## GeBi2Sb2Te7 (space group P3m1, no. 156), -1.6% (0001) biaxial strain
rev-vdW-DF2 results
directionally averaged hole effective mass (harmonic mean): 0.065 m₀
strain energy per atom: 3.552 meV/atom
avg. in-plane stress (+ = tension): -1.115 GPa

## defect chalcopyrite ZnGa2S4 (space group I-4, no. 82), +1% (001) biaxial strain
r2SCAN results
perpendicular strain ε_⊥ along the (001) normal: -0.965 %

## KInCu2O4 (space group Amm2, no. 38)
SevenNet-0 (machine-learned potential) results
formation enthalpy: -0.8 eV/atom

## 4H-SnS2
PBE+D3(BJ) results
calculated E_g^dir: 1.428 eV
lab value: SnS2 (CdI2 type, P-3m1): smallest direct gap 2.88 eV (single crystal, forbidden direct transitions, optical absorption)

## Ba2AgSb (space group Fm-3m, no. 225), +1% (110) biaxial strain
LDA results
remark: doubtful: the gap is so narrow that the bands may be crossed or inverted
calculated E_g^dir: 0.487 eV

## PbSiO3 (space group Pm-3m, no. 221)
SevenNet-l3i5 (machine-learned potential) results
formation enthalpy: -1.8 eV/atom
lab value: PbSiO3 (alamosite, P2/c): formation enthalpy -1144.9 kJ/mol (298.15 K)

## wurtzite ZnO (space group P6_3mc, no. 186), shear strain of +3.6% between the [0001] and [11-20] directions
r2SCAN results
remark: doubtful: it includes the strain energy of another functional's geometry
strain energy per atom: 1.968 meV/atom

## wurtzite GaAs (space group P6_3mc, no. 186)
PBEsol results
calculated density: 5.293 g/cm^3
average distance from each atom to its closest neighbor: 2.449 angstrom
lattice constant a: 3.991 angstrom
lattice parameter c: 6.578 angstrom
mean distance d_avg of the 4 nearest atoms from the As site: 2.452 angstrom
lab value: a = 3.989, c = 6.564 Å (powder); GaAs (cubic, F-43m): density 5.32 g/cm³ (298 K)

## LuTaO4 (space group Pmn21)
PBEsol results
bulk modulus K: 108 GPa

## Pb2Mg2S3Se (space group P3m1, no. 156)
PET-OMat-S (machine-learned potential) results
cell volume per atom: 30 Å³ per atom

## SbCrN (space group P4/nmm, no. 129)
WC results
remark: doubtful: it includes the strain energy of another functional's geometry
formation enthalpy: 0.4 eV/atom

## Zn7S4Se3 (space group R3m, no. 160)
MACE-MPA-0 (machine-learned potential) results
elastic stiffness coefficient c44: 24.96 GPa
ν_VRH: 0.301
speed of sound (longitudinal, polycrystalline): 4.765 km s⁻¹
polycrystalline transverse sound velocity: 2.540 km s⁻¹
Debye temperature from elastic constants: 302.9 K

## Sr2RhO2S2 (space group I4/mmm, no. 139)
PBEsol results
remark: doubtful
DOS near E_F (about ±0.2 eV): 0.725 states/eV per atom

## SrPbTi2O6 (space group Pmm2, no. 25), -2.25% (010) biaxial strain
PBEsol results
longest Sr–neighbour distance in the first coordination sphere: 2.856 angstrom
perpendicular strain ε_⊥ along the (010) normal: 1.524 %

## Mn2PAsS6, two-dimensional structure
r2SCAN results
remark: doubtful
work function: 4.9 eV

## Al (space group Fm-3m, no. 225), -1% (001) biaxial strain
PBEsol results
remark: doubtful
strain energy per atom: 2.464 meV/atom

## La2FeAlO6 (space group Pmmm)
rev-vdW-DF2 results
cell volume per atom: 11 Å³ per atom

## ZrTa2C3 (space group P-3m1, no. 164)
r2SCAN results
cell volume per atom: 12 Å³ per atom

## NaNbO3 (space group Amm2), -3% uniaxial strain along [010]
WC results
remark: doubtful
directionally averaged hole effective mass (harmonic mean): 1.587 m₀

## InGaSb2 (space group P3m1)
WC results
remark: doubtful
elastic stiffness coefficient c44: 19.26 GPa
ν_VRH: 0.289
Vickers hardness H_V from an empirical formula: 3.369 GPa
speed of sound (longitudinal, polycrystalline): 3.690 km s⁻¹
polycrystalline transverse sound velocity: 2.009 km s⁻¹
Debye temperature from elastic constants: 209.8 K

## Cd2SSe (space group Cm, no. 8), -1% (100) biaxial strain
PBE results
average electron effective mass: 0.09 m₀

## InGa2N3 (space group Cm, no. 8)
HSE06@PBE results
calculated E_g^dir: 1.675 eV

## PbSnPCl (space group R3m, no. 160)
PET-OMat-S (machine-learned potential) results
formation enthalpy: -0.5 eV/atom

## TiNbO4 (space group I-4m2, no. 119), +1.6% (001) biaxial strain
r2SCAN results
magnetic moment: 0.1 μB per atom

## Al3AsSb2 (space group P3m1)
GW (G0W0@LDA) results
calculated E_g^dir: 0.652 eV

## La2O2Se (space group P-3m1, no. 164), under biaxial strain of -3% in the (0001) plane, other dimensions fixed
PET-OMat-S (machine-learned potential) results
strain energy per atom: 26.78 meV/atom
avg. in-plane stress (+ = tension): -7.426 GPa

## MoReS4 (space group Cm, no. 8)
LDA results
DOS near E_F (about ±0.2 eV): 0.437 states/eV per atom

## Sr2ZrPbO6 (space group Amm2, no. 38)
PBE results
cell volume per atom: 15 Å³ per atom

## Pb2Sn2S2TeSe (space group Pmm2, no. 25), +3% (001) biaxial strain
PET-MAD-S 1.6 (machine-learned potential) results
cell volume per atom: 31 Å³ per atom

## GeSb2Te4, sheet
LDA results
remark: doubtful
E_vac − E_VBM: 5.4 eV

## TaW3Si8 (space group Pmmm), +1% biaxial strain in the (001) plane
PBE results
lattice constant a: 3.272 angstrom
unit-cell edge length b: 6.554 angstrom
lattice parameter c: 7.923 angstrom
calculated density: 9.354 g/cm^3
average distance from each atom to its closest neighbor: 2.630 angstrom
shortest bond length from W to its first coordination sphere: 2.637 angstrom

## nevskite (BiSe) (space group P-3m1, no. 164)
r²SCAN+D3(BJ) results
lattice constant a: 4.214 angstrom
lattice parameter c: 23.38 angstrom
calculated density: 7.980 g/cm^3
average distance from each atom to its closest neighbor: 2.923 angstrom
shortest bond length from Se to its first coordination sphere: 2.859 angstrom
longest Se–neighbour distance in the first coordination sphere: 3.095 angstrom
lab value: a = 5.99 Å (298 K), density 8.4 g/cm³ (hexagonal)